Computed values

KLiSe (potassium lithium selenide) [P4/nmm] by r2SCAN+D3(BJ) -> volume 23.6 Å³ per atom [expt.: volume = 24.62 Å³/atom (diffraction)]
Pb2MgS2Se [P-3m1], +3% biaxial strain parallel to (0001) by SevenNet-l3i5 (machine-learned potential) -> volume 25.6 Å³ per atom